B2 NiAl (110) (12.3 Å slab) was studied in DFT (PBE), where its workfunction equals 4.8 eV. As measured, the (110) surface of NiAl (Pm-3m) has a work function of 4.8 eV (single crystal, (110) face).
Within vdW-DF-cx, TiO2 (10-11) (P3_221) (7.8 Å slab) is found to have a calculated band gap Eg of 3.4 eV. When TiO2 (TiO2(B)) is measured, the band gap is 3.0 eV (n-type).
Within MACE-MPA-0 (machine-learned potential), Hf2SnSiO8 (I-4m2) is found to have a volume per atom of 12 Å³ per atom.
PdAs2 (001) (Pa-3) (6.0 Å slab) was studied in DFT (PBE), where its electron affinity equals 4.5 eV.
Al2PSb (11-20) (R3m) (16.6 Å slab) was studied in DFT (PBEsol) (remark: doubtful: it includes the strain energy of another functional's geometry), where its surface energy equals 0.6 J/m².
Within DFT (PBEsol), InTe (010) (C2/m) (8.9 Å slab) is found to have an electron affinity of 4.5 eV.
Within HSE06 hybrid DFT, a nanosheet of SnBiSbTe4 (R3m) (2-layer stack) (remark: doubtful) is found to have an ionization potential of 5.0 eV.
Within DFT (PBEsol), the (010) surface of Mn2PAs (Pmc21) (17.7 Å film) is found to have a workfunction of 3.8 eV.
Within BLYP, the (11-20) surface of ThAl2 (P6/mmm) (8.8 Å film) is found to have a DOS within ~0.2 eV of EF of 0.920 states/eV per atom.
Ge2SbAuTe5 (11-20) (P3m1) (8.5 Å slab) was studied in DFT (PBE), where its surface energy equals 0.2 J/m².
A neutral K self-interstitial in KLiTa2O6 (R3) (30-site supercell, all Δμ = 0 relative to the elemental phases) was studied in SevenNet-0 (machine-learned potential), where its formation energy equals -0.1 eV.
Within PET-OMat-S (machine-learned potential), InAl2BP4 (Pm) is found to have a formation energy of -0.3 eV per atom.
PdNiSi (P31m) was studied in PW91, where its DOS within ~0.4 eV of EF equals 0.227 states/eV per atom.
sinoite (Si2N2O) was studied in r2SCAN meta-GGA, where its volume per atom equals 12 Å³ per atom. Experimentally, Si2N2O (Cmc21) has a volume of 11.82 Å³/atom (diffraction).
Within DFT (PBEsol), a (110) thin film of InSb (around 9 angstroms thick, outermost antimony swapped out for nitrogen) is found to have a workfunction of 4.6 eV.
Within PW91, a nanosheet of Mo2WSe3Te3 (remark: doubtful) is found to have an electron affinity of 4.3 eV.
Within r2SCAN meta-GGA, Ba2SrPbSn4O12 (I4/mmm) is found to have a CBM effective mass of 0.23 mₑ.
Mo3WSi8 (010) (Immm) (11.8 Å slab) was studied in r2SCAN meta-GGA, where its workfunction equals 4.6 eV.
Within DFT (PBE), LaLuO3 (11-20) (P3m1) (7.5 Å slab) is found to have an electron affinity of 1.4 eV.
Ru2PSb (Pmn2_1) was studied in r2SCAN meta-GGA, where its DOS within ~0.2 eV of EF equals 0.498 states/eV per atom.
A sheet of MnS2 (P-1) (1 layer) was studied in PET-OMat-S+D3(BJ) (machine-learned potential), where its formation energy equals -0.6 eV per atom.
TaNbO5 (100) (Pmn2_1) (7.7 Å slab) was studied in DFT (PBEsol), where its electron affinity equals 4.1 eV.
Within DFT (PBE), Zn2InGa3O8 (Cm) is found to have a CBM effective mass of 0.18 mₑ.
The (001) surface of NbIrSi (Pnma) (10.9 Å film) was studied in DFT (PBEsol), where its nearest-neighbor distance averaged over all atoms equals 2.468 Å, its film thickness (nucleus to nucleus) equals 9.357 Å and its shortest nearest-neighbor distance equals 2.354 Å.